Calculated properties

Compound	Space group	Case	measured	Theory	Remark	Result
bcc vanadium	-	biaxially strained by +0.75% in the (110) plane	unstrained V (Im-3m): volume = 13.88 Å³/atom (diffraction)	optB88-vdW	-	volume 13.4 Å³/atom
C2 Mo1 Nb1 Ta1	R3m	-	-	GGA-PBEsol	-	density of states within about 0.2 eV of the Fermi level 0.511 states/eV per atom; shear modulus (Hill average) 149.6 GPa; Young's modulus (Hill average) 382.9 GPa; elastic constant C11 502.9 GPa; elastic constant C12 146.1 GPa; elastic constant C13 208.3 GPa
Al1 Ca1 H1 Si1	P3m1	biaxially strained by -3% in the (0001) plane, cell otherwise fixed	-	PBEsol+D3	doubtful: the gap is so narrow that the bands may be inverted	hole mass (harmonic mean over directions) 0.243 m_e
w-BN	P63mc	-	longitudinal speed of sound = 16000 m/s (wurtzite, orientational average, inelastic X-ray scattering), transverse speed of sound = 11450 m/s (wurtzite, orientational average, inelastic X-ray scattering), Debye temperature = 1460 K (w-BN (wurtzite)); BN (cubic, F-43m): Poisson's ratio = 0.121 (298 K, isotropic aggregate average from single-crystal elastic constants)	PET-OMAD-S (machine-learned potential)	-	elastic constant C44 313.9 GPa; highest zone-centre vibration of the computed cell 1130 cm⁻¹; Poisson's ratio (Hill average) 0.129; longitudinal speed of sound in a polycrystal 15.53 km/s; transverse speed of sound in a polycrystal 10.14 km/s; elastic Debye temperature 1834 K
AlB2-type zirconium diboride	P6/mmm	-	bulk modulus = 215 GPa (AlB2 type)	PET-OMAD-S (machine-learned potential)	-	bulk modulus 221 GPa
Ge1 Mo1 W1	R3m	-	-	GGA-PBEsol	-	elastic Debye temperature 263.1 K
gamma-vanadium dihydride	-	biaxially strained by -1.5% in the (001) plane, cell otherwise fixed	-	r²SCAN	-	phonon-limited resistivity at 300 K 13.0 μΩ cm
delafossite copper aluminum oxide	R-3m	-	-	PBE+U	-	computed band gap 2.04 eV